First-principles data

Co₂Ni₂Cu in R3m / r2SCAN-L (remark: doubtful: it includes the strain energy of another functional's geometry) / formation energy 0.05 eV per atom
Ta₃Pd₂ in I4/mmm / AM05 / formation energy -0.30 eV per atom
Ta₅VRhNi in Pmm2 / DFT-PBEsol / formation energy -0.19 eV per atom
TaSnSi₆C₄Ge₄ in Amm2 / DFT (LDA) (remark: doubtful: it includes the strain energy of another functional's geometry) / formation energy 0.33 eV per atom
CdSc2HfO6 in P-6m2 / DFT-PBEsol / formation energy -2.80 eV per atom
VNi in P4/nmm / r2SCAN-L / formation energy -0.17 eV per atom
Ni₅Sn in R32, FM ordering / DFT-r2SCAN (remark: doubtful: it includes the strain energy of another functional's geometry) / formation energy -0.01 eV per atom
ScSb in P2₁3 / PET-OMat-S (machine-learned potential) / formation energy -0.79 eV per atom; vs experiment: ScSb (Fm-3m): formation enthalpy = -224 kJ/mol (298 K, direct synthesis calorimetry)
ordered Nb₂WSi₁.₅Ge₀.₅ in Immm / DFT-PBEsol / formation energy -0.49 eV per atom
ScPd₅Sb in P4/mmm / MS-PBEl (remark: doubtful: it includes the strain energy of another functional's geometry) / formation energy -0.75 eV per atom
Ruddlesden–Popper Ba₃Zr₂O₇ / DFT-PBEsol / formation energy -3.31 eV per atom
Cu₂ZnGeS₂Te₂ in C2 / DFT-PBEsol / formation energy -0.29 eV per atom